First-principles data

* RhRuZrAg (F-43m, #216): r2SCAN-L N(E) within ~0.2 eV of EF 1.107 states/eV per atom, ⟨vF⟩ 2.598 10⁵ m/s
* AgSbS (Pmn2_1, #31): r²SCAN lowest q = 0 optical phonon frequency ν_opt (minus sign if imaginary) 37.01 cm-1
* Ga3Mo3Nb3Ti2Sc (Cmm2, #35): r2SCAN+SOC N(E) within ~0.4 eV of EF 0.525 states/eV per atom, energy of mixing ΔE_mix (reference states: TiNbMoGa and ScNbMoGa, both in space group P4mm) 6.181 meV atom⁻¹
* L12 Pt3Cr: TM net magnetization 0.7 Bohr magnetons per atom [lab value: saturation moment per atom 0.545 μB (Cu3Au type, 0 K, ordered state)]
* Ca2SrS3 (P-3m1, #164): r²SCAN C13 36.35 GPa, C33 102.5 GPa, C44 47.01 GPa, VRH Poisson's ratio 0.221, isotropic aggregate VP 6.123 km/s, isotropic aggregate VS 3.664 km/s
* FeMn2Si (F-43m, #216): PET-OMat-S (machine-learned potential) (remark: not the ground state; without LO-TO splitting) top zone-centre optical mode 347 cm-1
* AuAgNb (P6_3/mmc, #194): MACE-MPA-0 (machine-learned potential) formation energy per atom 0.0 eV/atom
* ordered In0.2Sc0.2Al0.6N (R3m, #160), in the InGaAl3N5 lattice: GGA-PBEsol lowest q = 0 optical phonon frequency ν_opt (minus sign if imaginary) 53.99 cm-1, relative permittivity εr (electronic contribution, averaged over directions) 5.703, long-wavelength index of refraction (isotropic average) 2.388, birefringence (ne − no) -0.042
* HfCrAs2 (P-3m1, #164): PBEsol+DMFT long-time d-shell moment in the paramagnet (maximum over sites) 3.265 μ_B, instantaneous d-shell moment (maximum over sites) 3.521 μ_B
* ZrHfY (P3m1, #156): rev-vdW-DF2 N(E) within ~0.2 eV of EF 1.536 states/eV per atom, ⟨vF⟩ 2.859 10⁵ m/s
* rocksaline MoMgN2, uniaxial strain ε = -0.8% along [11-20]: r²SCAN volume 10 A^3/atom [lab value: unstrained MoMgN2 (P63/mmc): volume 9.68 Å³/atom (298 K, diffraction)]
* ordered AgIn0.5Al0.5Se2 (I-4, #82): r²SCAN volume 26 A^3/atom
* AgKC2 (P4/mmm, #123): HSE computed minimum direct energy gap 3.637 eV
* GaBP2 (P-4m2): evGW0@r2SCAN computed VBM–CBM gap 1.4 eV
* ordered Mg0.2Cd0.8Se (R3m, #160), -1.2% (0001) biaxial strain: HSE computed VBM–CBM gap 1.7 eV
* HgF2 (Pnma), +2% uniaxial strain along [100]: PET-OMAD-S+D3(BJ) (machine-learned potential) volume 13 A^3/atom [lab value: unstrained HgF2 (Fm-3m): volume 14.17 Å³/atom (diffraction)]